Compound & Space group & Case & Method & Formation enthalpy [eV/atom] & experiment \\
\hline
Pb2 Te4 Tl1 & P3̄m1 & spin polarisation off & r2SCAN+rVV10 & -0.3 & - \\
O6 Ti2 U1 & C2/m & - & DFT-r2SCAN & -3.5 & formation enthalpy -2978 kJ/mol (for the composition U₀.₉₇Ti₂.₀₃O₆, at 298 K, by oxide melt solution calorimetry) \\
Cu2 Eu1 Li2 & I4/mmm & - & DFT-r2SCAN & 0.0 & - \\
K2Ta3Cl9 & C2/m & - & rev-vdW-DF2 & -1.7 & - \\